Computed values

PBE+D3(BJ) run on cubic CsSnBr3 (Pm-3m), +1% uniaxial strain along [110] finished: volume = 39.7 Å³ per atom
PBE run on perovskite KCoF3 (Pm-3m) (remark: not the ground state) finished: largest spin moment on one atom = 2.485 μB [experiment: ordered moment = 3.33 μB (powder, for Co, neutron diffraction)]
HSE06 run on monoclinic NiAlF₅ (nickel aluminum fluoride) (C2/m, #12) finished: net moment = 0.00 μB per atom
r²SCAN run on tetragonal ordered Ba₀.₅Sr₀.₅HfO₃ (P4/mmm, #123), under 6 GPa finished: change in volume = -3.105 %
PBE run on Ta2F (C2/m) (remark: doubtful: it includes the strain energy of another functional's geometry) finished: energy of formation = -0.79 eV per atom
PBEsol run on monoclinic ordered Al₀.₅Ga₀.₅P₀.₅Sb₀.₅ (Pm, #6) (remark: without LO-TO splitting) finished: top optical phonon = 420 cm⁻¹
PBE run on HfTiZr2O8 (P-42m), +3% uniaxial strain along [001] finished: energy relative to the unstrained cell = 6.768 meV/atom, uniaxial stress, positive in tension = 5.973 GPa
GW (G₀W₀@PBE) run on zinc-blende SnC finished: calculated smallest direct gap = 1.300 eV